DFT results

crystal & symmetry & system & functional & remark & volume [Å³/atom] & lab value \\
\hline
In6AlP3Sb4 & R3m & at 1.5 GPa & PBE & - & 30.2 & - \\
LaPdInGa & Cmmm & - & vdW-DF & doubtful: it relaxed to a cell whose proportions differ from the given one's by over 8% & 24.9 & - \\
rocksalt ScN & - & - & PET-MAD-S 1.6 (machine-learned potential) & - & 11.2 & volume 11.46 Å³/atom (diffraction) \\
BaSe3 & P-42_1m & +1.5% biaxial strain in the (001) plane & PET-OMAD-S (machine-learned potential) & - & 27.6 & unstrained BaSe3 (P-421m): volume 28.15 Å³/atom (diffraction) \\
MnP-type NiSi & Pnma & -0.8% biaxial strain in the (010) plane & PBEsol & - & 11.7 & unstrained NiSi (Pnma): volume 12.09 Å³/atom (diffraction) \\
KTi2TaO6 & P4mm & at 10 GPa & PBE & not the ground state & 11.9 & - \\
ZrO2 & P4_2/nmc & -1.2% uniaxial strain along [001] & RPBE & - & 11.8 & unstrained ZrO2 (P42/nmc): volume 11.16 Å³/atom (diffraction) \\
GeBi2Se2Te2 & I-4m2 & at 2 GPa & PBE & - & 30.5 & - \\
BaPbSn2O6 & P4/mmm & - & PBEsol & - & 13.8 & - \\
SnSi7C4Ge4 & P3m1 & - & SevenNet-0 (machine-learned potential) & - & 15.3 & - \\
ordered Ta1.5Nb1.5Pb & R32 & - & PET-OMAD-S (machine-learned potential) & - & 18.7 & - \\
Co3Pb2 & R-3m & - & PBEsol & - & 16.1 & - \\
AuSb4 & Ccce & - & PBEsol & - & 26.1 & - \\
Na2CoSi2O6 & Fdd2 & - & PBE+U & - & 13.4 & - \\
1T-TaSe2 & - & - & optB88-vdW & - & 22.8 & TaSe2 (P63/mmc): volume 21.75 Å³/atom (diffraction) \\
ZrPtP2F2 & Pm & - & PBE+D3(BJ) & - & 18.0 & - \\
InGa2Al3P6 & Pm & +0.5% biaxial strain in the (010) plane & PBEsol & - & 21.2 & - \\
Pb2RuNbO6 & P4/mmm & - & PBE & - & 13.2 & - \\
ordered Si3.5Ge1.5C2 & Imm2 & - & PBEsol & - & 14.1 & - \\
NiFeOS & R3m & - & PET-OMat-S (machine-learned potential) & doubtful: it relaxed to a cell whose proportions differ from the given one's by over 8% & 13.0 & - \\
2H-SiC & P63mc & -0.75% biaxial strain in the (0001) plane & EDIP (force field) & - & 10.3 & unstrained SiC (P63mc): volume 10.34 Å³/atom (diffraction) \\
Na2TaNbO6 & R3 & - & PBEsol & - & 11.9 & - \\
ordered Mg0.625Zn0.375S & R3m & at 5 GPa & PBE & - & 16.6 & - \\
orthorhombic MnAl6 & - & - & PET-OMAD-S (machine-learned potential) & - & 15.0 & - \\